pyrargyrite Ag3SbS3: calculated and measured properties

C33: calculated: r2SCAN+rVV10 37.8 GPa | experiment: 35.6 GPa (pyrargyrite, single crystal)
C44: calculated: r2SCAN+rVV10 9.2 GPa | experiment: 11.6 GPa (pyrargyrite, single crystal)
Lattice constant a: calculated: DFT (PBEsol) 10.64 Å; DFT-LDA 10.44 Å | experiment: 11.06 Å (pyrargyrite); 11.058 Å (X-ray diffraction)